Calculated properties

1. Au2InY in I4/mmm: TM V/N 20 Å^3/atom; vs measured: Au2InY (Fm-3m): volume 20.58 Å³/atom (diffraction)
2. InAl3N2As2 in P3m1: LDA V/N 17 Å^3/atom